WC predicts that LaPd2Ge2(100) surface (No. 139) (thickness t = 6.6 Å) has a calculated energy gap of 0.0 eV. When bulk LaPd2Ge2 (I4/mmm) is measured, the band gap is 0 eV (a metal, no gap). PBE+D3(BJ) predicts that a two-dimensional structure of BiInSe3 (No. 160) (1-layer-thick film) has a formation enthalpy of -0.4 eV/atom. DFT (PBE) predicts that a neutral vacant Bi site (Va(Bi)) in Zr3Mo3Bi2 (No. 155) (32-atom simulation cell) has an average outward relaxation of the first-neighbor shell around the defect of -0.073 Å and a largest atomic shift in the host crystal of 0.523 Å. DFT (PBEsol) predicts that Te at the I position (Te(I)) in B1 NaI (1/16 substitution) has a cell spin magnetic moment of 1 μB and a largest atomic spin magnetic moment of 0.369 μB. MACE-MPA-0 (machine-learned potential) gives NaN3(100) surface (No. 12) (thickness t = 14.8 Å) (remark: doubtful) a γ_surf of 0.3 J/m2. DFT (PBE) gives Fe at the Ru position (Fe(Ru)) (site 1 of 3) in Ru3IrO8 (No. 47) (1/6 substitution) a DOS within ~0.4 eV of EF of 0.612 states/eV per atom, a spin polarization P close to the Fermi level of -4.38 %, a cell spin magnetic moment of 1.008 μB and a largest atomic spin magnetic moment of 1.227 μB. DFT-LDA gives In6Ga6Te2SSe9 (No. 157) (remark: doubtful: it includes the strain energy of another functional's geometry) a formation enthalpy of -0.5 eV/atom. DFT (PBEsol) predicts that Mn2Al5 (P4/mbm) has a DOS within ~0.4 eV of EF of 0.513 states/eV per atom, a spin polarization P close to the Fermi level of -23.99 % and a largest atomic spin magnetic moment of 1.998 μB. r2SCAN+D3(BJ) gives paraelectric SbSI a lattice parameter along the a axis of 8.639 Å, a unit-cell parameter b of 4.081 Å and a c of 10.25 Å. In the lab, SbSI (Pnma) shows a = 8.49, b = 4.16, c = 10.1 Å (diffraction, on the paper's own axes). DFT (PBEsol) gives zinc blende MgSe(110) surface (No. 216) (thickness t = 16.8 Å) a calculated minimum direct energy gap of 2.650 eV. Measurements on bulk MgSe (zinc blende, F-43m) find a band gap of 4.05 eV (300 K). r2SCAN+rVV10 gives Sn3SSe5 (No. 156) a calculated largest gap near EF of 0.739 eV and a calculated occupied-unoccupied gap of 0.739 eV. Measurements on Sn3SSe5 (alloy, P-3m1) find an optical gap of 1.41 eV (300 K, piezoreflectance). PBE0@PBE predicts that alpha-SnS(110) surface (No. 62) (thickness t = 5.7 Å) has an E_vac − E_CBM of 3.9 eV. Measurements on SnS (Pnma) find an electron affinity of 3.65 eV (single crystal, 300 K, XPS and IPES).